Computed values

Crystal & Symmetry & System & measured & Method & Remark & Result \\
\hline
tetragonal CaCrO2 & P4/mmm, no. 123 & - & - & TPSS & not the ground state; doubtful & spin polarization around the Fermi energy 73.59 % \\
tetragonal Sr4Hf3O10 & I4/mmm, no. 139 & +1% (110) biaxial strain, out-of-plane dimension fixed & - & DFT-r2SCAN & - & CBM effective mass 0.52 m₀ \\
orthorhombic MgHgTe2 & Pmn21, no. 31 & -0.75% uniaxial strain parallel to [010] & - & DFT-r2SCAN & - & m_h* (harmonic average over directions) 0.421 m₀; strain energy E_s 0.238 meV per atom; stress along the uniaxial loading direction (positive for tension) -0.291 GPa \\
monoclinic C4H3RuO4P & Cc, no. 9 & - & - & rev-vdW-DF2 & doubtful: it includes the strain energy of another functional's geometry & enthalpy of formation -0.49 eV atom⁻¹ \\
MnRh2Cd4 & P4/mmm & on the lattice of MnRh2Ga4 & - & BEEF-vdW & - & total magnetic moment per atom 0.00 μ_B/atom \\
Sn4Se3Te & - & two-dimensional (2D) nanosheet, in the Ge4Se3Te lattice & - & DFT-PBEsol & doubtful: the cells may differ in a second way, such as a distortion that only some of them made, so their differences needn't come from the stated change & E_vac − E_CBM 3.45 eV \\
monoclinic lanthanum disilicate (La2Si2O7) & C2/m, no. 12 & - & La2Si2O7 (monoclinic, P21/c): density 4.85 g/cm³ & DFT-r2SCAN & - & calculated density 4.587 g/cm^3; mean nearest-neighbor separation 1.772 Å; lattice parameter a 7.262 Å; unit-cell edge length b 9.486 Å; lattice constant c 4.772 Å; interaxial angle β in the conventional cell 100.8 degrees \\
cubic PbSrBiSbO6 & F-43m, no. 216 & in the BaSrBiSbO6 lattice & - & DFT-HSE06 & - & calculated bandgap 2.26 eV \\
rhombohedral HfOI2 & R3m, no. 160 & at 1.5 GPa & - & r2SCAN+rVV10 & - & absorption edge at α = 10 μm⁻¹ 2.965 eV; 589 nm reflectivity 24.40 %; index of refraction n for 589 nm light 2.946; extinction coefficient at 589 nm 0.125; index of refraction n for 193 nm light 2.083; extinction coefficient at 193 nm 1.326 \\
rhombohedral Fe3Cu2 & R-3m, no. 166 & - & - & EAM (force field) & not the ground state & lowest zone-center optical phonon frequency (negative if imaginary) 56.57 cm^-1 \\
zinc-blende SiGe & - & ε = -3.6% along [001], all other strain components zero & - & PBEsol0 & - & calculated direct gap E_g,dir 3.574 eV \\
In5GaP3Sb3 & P3m1 & - & - & PET-MAD-S 1.6 (machine-learned potential) & - & lowest zone-center optical phonon frequency (negative if imaginary) 26.81 cm^-1 \\
tetragonal Ag4Ni4Bi & I4/mmm, no. 139 & in the Ag4Cd4Bi lattice & - & DFT-r2SCAN & - & mean nearest-neighbor separation 2.604 Å; average distance from the Ni site to its 12 nearest neighbors 2.960 Å \\
orthorhombic HfZrO2Se2 & Pmm2, no. 25 & - & - & rSCAN & - & CBM effective mass 0.28 m₀ \\
Na2PtC6N6 & P-31m & +1% biaxial strain in the (0001) plane & - & DFT-HSE06 & - & out-of-plane strain normal to (0001) -0.967 % \\
orthorhombic PbMgSe2 & Pmmn, no. 59 & sheared by +4.5% between the [010] and [100] axes & - & DFT-HSE06 & - & calculated direct gap E_g,dir 1.917 eV \\
2H-tungsten disulphide & P63/mmc, no. 194 & sheared by +3.6% between the [1-100] and [0001] axes & unstrained WS2 (P63/mmc): smallest direct gap 1.98 eV (300 K, A exciton transition energy, exciton binding not added) & HSE06+D3 & - & calculated direct gap E_g,dir 2.357 eV; strain energy E_s 0.796 meV per atom; shear stress τ 0.382 GPa \\
Mo5C3 & I4/mcm & at 4 GPa & - & DFT-r2SCAN & - & electronic DOS in a window of about ±0.4 eV centered on the Fermi energy 0.541 states/eV per atom \\
Na2CdGeSe2Te2 & Fmm2 & - & - & DFT-HSE06 & - & calculated direct gap E_g,dir 1.164 eV \\
monoclinic La2InSi2 & C2/m, no. 12 & - & - & vdW-DF-cx & - & electronic DOS in a window of about ±0.2 eV centered on the Fermi energy 0.469 states/eV per atom \\
trigonal silver yttrium molybdate (YAgMo2O8) & P-3m1, no. 164 & - & - & DFT-PBEsol & without LO-TO splitting & maximum zone-center phonon frequency (no LO-TO splitting) 962 cm^-1 \\
monoclinic Ir2NiCu2Al5 & Cm, no. 8 & biaxial ε_∥ = +1.5%, (010) plane & - & DFT-HSE06 & - & calculated bandgap 0.00 eV \\
zircon-type scandium orthophosphate & - & - & volume 10.50 Å³/atom (diffraction) & DFT-PBEsol & - & cell volume per atom 10.5 Å³ per atom \\
hexagonal Mo3GaC2 & P63/mmc, no. 194 & in the Cr3GaC2 lattice & - & HISS & - & electronic DOS in a window of about ±0.4 eV centered on the Fermi energy 0.496 states/eV per atom \\
monoclinic TaWHf2C4 & C2/m, no. 12 & - & - & DFT-HSE06 & - & enthalpy of formation -0.71 eV atom⁻¹ \\
MnZnF4 & P-1 & - & - & DFT-PBEsol & not the ground state & bulk elastic modulus 91 GPa \\
rhombohedral Ti5C4O & R-3m, no. 166 & - & - & MACE-MPA-0 (machine-learned potential) & - & elastic stiffness c44 155.1 GPa; VRH Poisson's ratio 0.222; longitudinal wave velocity of the polycrystalline aggregate 9.659 km/s; polycrystalline transverse sound velocity 5.771 km/s; θ_D^el 878.3 K \\
MnCo & Cmmm & - & - & PET-OMat-S (machine-learned potential) & not the ground state & bulk elastic modulus 129 GPa \\
TiTaCr2N4 & Pmm2 & at 4.5 GPa & - & PBEsol+DMFT & - & calculated bandgap 0.00 eV \\
PtNi4 & I4/m & +2.4% biaxial strain in the (001) plane, other dimensions held & - & DFT-PBEsol & - & total magnetic moment per atom 0.59 μ_B/atom \\
hexagonal SiSn & P63mc, no. 186 & - & - & TASK & - & calculated bandgap 0.81 eV \\
trigonal WCrSi4C6 & P3m1, no. 156 & biaxial ε_∥ = +0.8%, (0001) plane & - & DFT-HSE06 & - & electronic DOS in a window of about ±0.4 eV centered on the Fermi energy 0.134 states/eV per atom; spin polarization around the Fermi energy 19.51 %; largest single-site spin moment (m_max) 2.378 μ_B \\